Simulation summary

Within PET-OMAD-S+D3(BJ) (machine-learned potential), ordered BCl1.5I1.5 (P-6) (under 1 GPa pressure) is found to have a volume per atom of 28.0 Å³/atom.
CsLuS2 (R-3m) was studied in PET-OMat-S (machine-learned potential), where its volume per atom equals 28.1 Å³/atom.
Within PET-OMat-S (machine-learned potential), Sr4SbPBr2 (P21/m) is found to have a volume per atom of 35.5 Å³/atom.
Within SevenNet-0 (machine-learned potential), NiAs-type MgTe (P63/mmc) is found to have a volume per atom of 27.0 Å³/atom. In experiments on MgTe (P63mc), the volume is 33.00 Å³/atom (diffraction).
TiCo4Pt (F-43m) (-0.5% biaxial strain in the (111) plane) was studied in EAM (force field), where its volume per atom equals 12.5 Å³/atom.
InGa2B2Bi5 (R3m) (+3.6% biaxial strain in the (0001) plane) was studied in r2SCAN, where its volume per atom equals 30.2 Å³/atom.
Within PET-OMAD-S (machine-learned potential), Zr4VC3N2 (R-3m) is found to have a volume per atom of 11.5 Å³/atom.
Within PBEsol, cubic Laves phase UAl2 (under uniaxial strain of +3% in the [001] direction) is found to have a volume per atom of 18.8 Å³/atom.
ordered Mo0.75W0.25Te2 (Imm2) (under uniaxial strain of -2.4% in the [100] direction) was studied in r2SCAN+rVV10, where its volume per atom equals 25.4 Å³/atom.
ordered ZnS0.5Se0.5 (R3m) (under 4.5 GPa pressure) was studied in Stillinger-Weber (force field), where its volume per atom equals 20.4 Å³/atom.
Within MACE-MPA-0+D3(BJ) (machine-learned potential), In2Al2P3Sb (Cm) is found to have a volume per atom of 24.5 Å³/atom.
Within Stillinger-Weber (force field), ordered Hg0.4Zn0.6Se0.8Te0.2 (R3m) (under 4 GPa pressure) is found to have a volume per atom of 24.6 Å³/atom.
Sr2ZrTaO6 (I4/m) was studied in PBEsol, where its volume per atom equals 13.3 Å³/atom.
Within HSE06+D3, AuGaP2Se6 (P-31c) is found to have a volume per atom of 23.8 Å³/atom.
LaSeF (P63/mmc) (-1% biaxial strain in the (0001) plane) was studied in PBEsol, where its volume per atom equals 20.2 Å³/atom.
Within r2SCAN, PbCrF6 (R-3m) is found to have a volume per atom of 12.7 Å³/atom.
Within LDA, SrAg2Pb2 (P4/nmm) is found to have a volume per atom of 25.6 Å³/atom.
Within PBEsol, Ag3Ga2BiSe6 (C2/m) is found to have a volume per atom of 21.0 Å³/atom.
Within r2SCAN, Hf3Fe2Ni (I4/mmm) (I4/mmm site ordering, fraction of unlike pairs = 56%) is found to have a volume per atom of 15.4 Å³/atom.
MoPd2 (Cmcm) was studied in EAM (force field), where its volume per atom equals 15.9 Å³/atom.
Within r2SCAN+SOC, Ag4PbBi (F-43m) is found to have a volume per atom of 21.7 Å³/atom.
Pd5Ga (Pmmn) was studied in r2SCAN, where its volume per atom equals 14.7 Å³/atom.
SbIn3S6 (P21/m) was studied in SevenNet-l3i5+D3(BJ) (machine-learned potential), where its volume per atom equals 22.9 Å³/atom.
RbKSe5 (Cm) was studied in N12, where its volume per atom equals 30.4 Å³/atom.
ZrTaReMoS8 (Pmm2) was studied in r2SCAN+D3(BJ), where its volume per atom equals 19.1 Å³/atom.
PtPdNiGa (Pmmm) was studied in LDA, where its volume per atom equals 13.1 Å³/atom.
Ag10Au2In3Bi (Pmmm) was studied in PBEsol, where its volume per atom equals 18.3 Å³/atom.
Within PET-OMAD-S (machine-learned potential), La2Pt8NiPd (P6/mmm) (+1% isotropic strain within the (10-10) plane) is found to have a volume per atom of 18.1 Å³/atom.
Within PBEsol, Au8In2SnPbSb4 (Cmmm) is found to have a volume per atom of 22.8 Å³/atom.
Within HSE06+D3, Ga3Se2S (P3m1) (-1.5% isotropic strain within the (0001) plane) is found to have a volume per atom of 23.5 Å³/atom.
CoAuSn (I4/mmm) (at 12 GPa) was studied in PBEsol, where its volume per atom equals 15.6 Å³/atom.
UV2 (Fd-3m) was studied in N12, where its volume per atom equals 15.8 Å³/atom.